Formula, Space group, System, Method, Result, measured
PtS₂Se₂Sn, C2/m, "2D form, 2 layers", vdW-DF2, energy of cleavage 0.32 J m-2, -
rhombohedral BiI₃, -, -, HSE06@PBE, theoretical energy gap 2.96 eV, "optical gap 1.67 eV (rhombohedral R-3, single crystal)"